Simulation summary

* Fe11Ru5 (P4/mmm), (211) surface: r2SCAN E$_{surf}$ 2.72 J m-2
* CuPtAsSe$_{2}$ (Cmc2$_{1}$): r2SCAN+rVV10 net magnetization 0.00 μB per atom
* Ca2NiTeO6 (P21/c): HSE06 computed bandgap energy 4.15 eV
* Rb$_{2}$Cu$_{2}$ZrS$_{4}$ (P4$_{2}$/mcm), (001) face, slab: large: the study of adsorption in HSE06+D4 (starting from r2SCAN+rVV10's structures) hydrogen adsorption energy E$_{ads}$ at the HSE06-D4 level 1.25 eV
* MnSi31B16P16 (C2): r2SCAN (remark: the magnetic order is undecided) net magnetization 0.05 μB per atom
* Co5Fe3(PO4)6 (P-1): r2SCAN+U max. atomic moment 3.97 μB, magnetisation μ$_{0M}$ 0.00 T, lowest energy among non-FM spin configurations, referenced to FM -8 meV per magnetic atom
* In$_{2}$AsP (P$\bar{4}$m2), hydrogen interstitial: a hydrogen-like model (on r2SCAN+rVV10's band mass) (remark: a hydrogen-like estimate) depth of the defect donor level from the conduction band edge (HSE06 hybrid functional) 0.00 eV, deepest defect energy level above the VBM or below the CBM, whichever is closer (DFT-HSE06) 0.00 eV
* Mg2Ni4C (I41/amd), (101) surface, no spin: r2SCAN work function 3.94 eV
* β-Sn (I4$_{1}$/amd), (100) face: r2SCAN E$_{surf}$ 0.50 J m-2 [measured: Sn (I41/amd): mean surface energy = 0.673 J/m² (at melting point, in vacuum, zero creep)]
* GeAsSe (P222$_{1}$), (010) face: RPBE (remark: on (010), C next to Se, O to Ge) RPBE activation energy for CO$_{2}$ dissociation from the gas phase 2.926 eV, RPBE dissociative adsorption energy of CO$_{2}$ (adjacent fragments) 1.13 eV, CO$_{2}$ dissociation TS energy (RPBE) 2.89 eV
* ThGeO$_{4}$ (I4$_{1}$/a), (001) face: r2SCAN+rVV10 EA (semi-local DFT) 2.51 eV, E$_{vac}$ − E$_{VBM}$ (semilocal DFT) 7.41 eV
* SrZnNi(PO$_{4}$)$_{2}$ (P$\bar{1}$): r2SCAN+U max. atomic moment 1.71 μB, magnetisation μ$_{0M}$ 0.00 T, lowest energy among non-FM spin configurations, referenced to FM -1 meV per magnetic atom
* ScCoAl (Amm2), (211) face: r2SCAN E$_{surf}$ 1.72 J m-2
* RbCo3O6 (C2/m): r2SCAN elongation of the Wulff polyhedron 1.02, flatness of the equilibrium crystal shape 2.16, fractional area of the dominant set of symmetry-equivalent faces on the Wulff polyhedron 47 %, Wulff-shape surface energy Σγ_hkl A$_{hkl}$/ΣA_hkl 0.669 J m-2, formation energy at a particle size of 5 nm -1.288 eV per atom
* PbZn16Ge8Si7N32 (P1): r2SCANh computed bandgap energy 3.33 eV
* Ta$_{3}$GaN (Cmcm), (131) face: r2SCAN E$_{surf}$ 2.15 J m-2
* KTlO (C2/m): optB86b-vdW volume per atom 23.2 Å3/atom [measured: volume = 23.41 Å³/atom (diffraction)]
* Ca$_{2}$ZnAsN (P2$_{1}$/m), carbon dopant on a nitrogen site: the study of a defect (r2SCAN+rVV10, along one configuration coordinate) Huang-Rhys factor of the defect 6.9, acceptor emission bandwidth at RT 0.308 eV
* Cu$_{2}$HgSnS$_{4}$ (I$\bar{4}$2m): r2SCAN density ρ 5.59 g/cc, E$_{compound}$ − E$_{competing}$ phases 6 meV per atom, crystal binding energy relative to isolated atoms 3.30 eV per atom [measured: density = 5.66 g/cm³ (tetragonal, X-ray density)]
* Ca$_{3}$IrSn$_{3}$ (C2/m): r2SCAN ΔH$_{f}$ -0.71 eV per atom
* In$_{4}$BiTe$_{2}$ (I4$_{1}$/amd), (321) face: r2SCAN+rVV10 E$_{surf}$ 0.38 J m-2
* AgCd$_{2}$GaSe$_{2}$S$_{2}$ (Cm), neutral vacancy on the silver sublattice: r2SCAN+rVV10 net magnetic moment of the vacancy supercell relative to the pristine supercell 0.00 μB
* rhombohedral SmOF: r2SCAN shear modulus G 66 GPa, Young's modulus 172 GPa
* Ga3AlSb4 (P-43m): r2SCAN volume per atom 29.0 Å3/atom
* NaAg$_{7}$(P$_{2}$O$_{7}$)$_{4}$ (C2): r2SCAN density ρ 4.40 g/cc, E$_{compound}$ − E$_{competing}$ phases 22 meV per atom, crystal binding energy relative to isolated atoms 4.53 eV per atom
* Fe$_{5}$Al$_{3}$B$_{2}$ (P4/mbm): r2SCAN ΔH$_{f}$ -0.16 eV per atom
* BeCdGe$_{2}$P$_{4}$ (I$\bar{4}$), (121) face: r2SCAN E$_{surf}$ 0.84 J m-2
* Ca2AlNbO6 (P21/c), (010) surface: r2SCAN E$_{surf}$ 1.42 J m-2
* Cu$_{2}$MoBr$_{6}$ (C2/m), (010) face: r2SCAN+rVV10 work function 5.88 eV
* Bi$_{2}$Si$_{2}$O$_{7}$ (C2/m), (010) face: G0W0@r2SCAN, with the vacuum from r2SCAN ionization energy (G0W0) 6.71 eV, G0W0 electron affinity 2.50 eV
* ZrNb$_{2}$Te$_{6}$ (C2/m), (20$\bar{1}$) face: r2SCAN+D4 work function 4.90 eV
* La$_{4}$Al$_{2}$O (I4/mmm): r2SCAN net magnetization 0.00 μB per atom